Q: What does PBEsol give for monoclinic Al₆P₂As₃Sb(010) [No. 8] (18.2 Å film)?
A: The ionisation energy is 5.1 eV.

Task: estimate the PBEsol result for a (11-20) film of MgCdS2 (about 8 Å thick ({110} on the underlying cubic axes)).
Answer: ionisation energy 6.3 eV

Task: estimate the rev-vdW-DF2 result for an isolated sheet of alpha-GeSe (2 layers).
Answer: ionisation energy 4.7 eV
In experiments on GeSe (orthorhombic (GeS-type, Pnma)), the ionisation energy is 5.47 eV (photoemission).

Task: estimate the r2SCAN result for orthorhombic SiO₂(010) [No. 33] (7.0 Å film).
Answer: ionisation energy 8.3 eV
Experiment gives SiO2 (amorphous) an ionisation energy of 9.4 eV.